DFT results

Ge2LiMnO6 in Cmce, no. 64 by r2SCAN+U+rVV10 -> largest atomic moment 3.28 μB, magnetisation 0.00 T, lead of parallel spins over the best other order -3.9 meV per magnetic atom
CoF6MnNi in P312, no. 149 by r2SCAN+U -> largest atomic moment 4.25 μB, magnetisation 0.67 T, lead of parallel spins over the best other order -27 meV per magnetic atom
Ra3Fe4CrO12 in C2 by r2SCAN+U -> largest atomic moment 3.66 μB, magnetisation 0.00 T, lead of parallel spins over the best other order -322 meV per magnetic atom
Fe2MnS4 in Imma, no. 74 by r2SCAN meta-GGA -> largest atomic moment 3.92 μB, magnetisation 0.42 T, size of the spin polarisation at Fermi level 27 %, lead of parallel spins over the best other order -362.8 meV per magnetic atom
Li2MnSe4Sn in Pmn21, no. 31 by r2SCAN meta-GGA -> largest atomic moment 4.30 μB, magnetisation 0.00 T, lead of parallel spins over the best other order -7 meV per magnetic atom
Cl3FeRb in I4132, no. 214 by r2SCAN meta-GGA -> largest atomic moment 3.53 μB, magnetisation 0.00 T; vs observed: Cl3FeRb (P63/mmc): ordered moment = 2 μB (for Fe, 1.6 K, neutron powder diffraction)
Ga2Lu3Mn3Si in P-62m, no. 189 by r2SCAN meta-GGA -> largest atomic moment 3.75 μB, magnetisation 0.00 T, size of the spin polarisation at Fermi level 0.0 %, lead of parallel spins over the best other order -136 meV per magnetic atom
Cl6CoNiTl2 in P21/c, no. 14 by r2SCAN+U+rVV10 -> largest atomic moment 2.63 μB, magnetisation 0.00 T, lead of parallel spins over the best other order -108 meV per magnetic atom